First-principles data

Calculations on tetragonal La2Li3AlSn4 (space group #115) with PET-OMat-S (machine-learned potential) yield an atomic volume of 23.5 A^3/atom. Calculations on tetragonal In2B3N5 (space group #119) (P = 4 GPa) with LAK yield an atomic volume of 9.2 A^3/atom. With r2SCAN, we obtain for hexagonal ErCuGe (space group #194) an atomic volume of 18.7 A^3/atom. Calculations on manganese aluminium boride MAB phase (space group #65) ((100) plane strained biaxially by -2.4%) with PBEsol yield an atomic volume of 8.5 A^3/atom. When unstrained Mn2AlB2 (Cmmm) is measured, the volume is 9.35 Å³/atom (diffraction).